Calculated properties

Al2 Nb1 Ta2 (P4/mbm) by DFT (r2SCAN) -> volume 16.9 A^3/atom
Se1 Sn2 Te1 (Pmc21) by r2SCAN+rVV10 -> volume 29.9 A^3/atom
As2 Ni4 Sb2 Zr3 (I-42m) by DFT (r2SCAN) -> volume 18.8 A^3/atom
C12H8CuN6O7 (C2/c) by r2SCAN+rVV10 -> volume 10.3 A^3/atom
As2 Br2 Rb5 (Cmce) by r2SCAN+rVV10 -> volume 37.3 A^3/atom
Np1 O8 P2 Rb1 (C2/m) by DFT (r2SCAN) -> volume 17.0 A^3/atom
Ca2MgRh4Ga3 (P-4m2) by DFT (r2SCAN) -> volume 18.3 A^3/atom
KTlF3 (P-1) by DFT (r2SCAN) -> volume 19.5 A^3/atom
Au1 Ge4 Pt2 (R-3m) by DFT (r2SCAN) -> volume 18.4 A^3/atom
Ag1 Ba2 Br1 O2 (R-3m) by r2SCAN+rVV10 -> volume 26.6 A^3/atom
Mn3Te2Se4 (P3m1) by r2SCAN+rVV10 -> volume 22.6 A^3/atom
Cr1 Cs1 P2 S5 Se2 (C2) by r2SCAN+rVV10 -> volume 25.9 A^3/atom
sodium monosilicide (C2/c) by DFT (r2SCAN) -> volume 23.7 A^3/atom; vs expt.: volume = 24.23 Å³/atom (293 K, diffraction)
Al1 Ta6 W1 (Pm-3) by DFT (r2SCAN) -> volume 17.5 A^3/atom
Sn1 Zn1 Zr6 (Pm-3) by DFT (r2SCAN) -> volume 21.6 A^3/atom
La2Cu3InGa4 (P-4m2) by DFT (r2SCAN) -> volume 19.4 A^3/atom